First-principles data

[r2SCAN+rVV10] Ge12Si11 (Pm-3n): calculated density = 3.53 g/cm³, formation energy with respect to competing phases = 94 meV atom⁻¹, atomisation energy per atom = 4.33 eV atom⁻¹
[r2SCAN] Ni2CaAs2 (I4/mmm), (102) facet, NSP calculation: E_vac − EF = 4.26 eV
[r2SCAN+rVV10] SnGeAs (R-3m): calculated density = 5.71 g/cm³, formation energy with respect to competing phases = 43 meV atom⁻¹, atomisation energy per atom = 3.55 eV atom⁻¹, DOS at the Fermi level = 0.16 per eV per atom
[r2SCAN+rVV10] Na4Li3Ba8AgTe8F8 (P-42m), (110) surface: specific surface energy = 0.70 J/m^2
[r2SCAN] TaHf2AlN4 (P63mc): incompressibility = 251 GPa
[HSE06] Ag3SiTe3 (P-3): calculated bandgap energy = 1.14 eV
[r2SCAN] Ni2RhSi6 (I4/mmm): ΔHf = -0.43 eV atom⁻¹
[r2SCAN] WZr15O9N16 (R3), neutral V_N: change in net magnetic moment per vacancy = 0.98 μ_B
[r2SCAN] Sn2Dy2O7 (Fd-3m): V/N = 12.7 A^3/atom
[r2SCAN] Au5Ca6 (Immm), (001) facet: specific surface energy = 0.65 J/m^2
[r2SCAN+D4] SbAs (R3m): magnetic moment per atom = 0.00 Bohr magnetons per atom
[r2SCAN+U] Mo3O8 (P21/m): magnetic moment per atom = 0.00 Bohr magnetons per atom
[r2SCAN] B2 CoTi (Pm-3m), (221) facet: E_vac − EF = 3.59 eV
[r2SCAN] GaKAs4 (Pnma): calculated density = 4.38 g/cm³, formation energy with respect to competing phases = 8 meV atom⁻¹, atomisation energy per atom = 2.94 eV atom⁻¹
[PBEsol] SnZr4C3 (P63/mmc), (10-12) facet: specific surface energy = 2.23 J/m^2
[HSE06, as a correction to r2SCAN+rVV10] Ta2Zn2O7 (C2/m), (021) facet (remark: about 1.5 eV less on a face of like energy; the crystal distorts in a learned potential): IP_HSE06 = 9.38 eV, hybrid-functional (HSE06) electron affinity at the most stable facet = 4.25 eV
[r2SCAN+rVV10] Rb2InIrTe2S2 (R-3m): calculated density = 6.07 g/cm³, formation energy with respect to competing phases = 73 meV atom⁻¹, atomisation energy per atom = 3.71 eV atom⁻¹
[r2SCAN] AuRuTa2 (P4/nmm): modulus of elasticity in shear = 80 GPa, Young's modulus E = 214 GPa
[HSE06] TiSn27O42 (R3): calculated bandgap energy = 2.96 eV
[r2SCAN+rVV10] CdRbCl3 (Pnma), (111) facet: specific surface energy = 0.37 J/m^2
[r2SCAN] MnFe2Ge (Cmcm): ΔHf = -0.06 eV atom⁻¹
[HSE06] VNa3Se4 (R3c): calculated direct band gap = 1.47 eV
[r2SCAN+rVV10] BaAs2 (P21/c): V/N = 29.9 A^3/atom [measured: BaAs2 (Pc): volume = 28.99 Å³/atom (diffraction)]
[r2SCAN] AlZn6AgTe2S6 (Cm): calculated density = 4.60 g/cm³, formation energy with respect to competing phases = 64 meV atom⁻¹, atomisation energy per atom = 3.14 eV atom⁻¹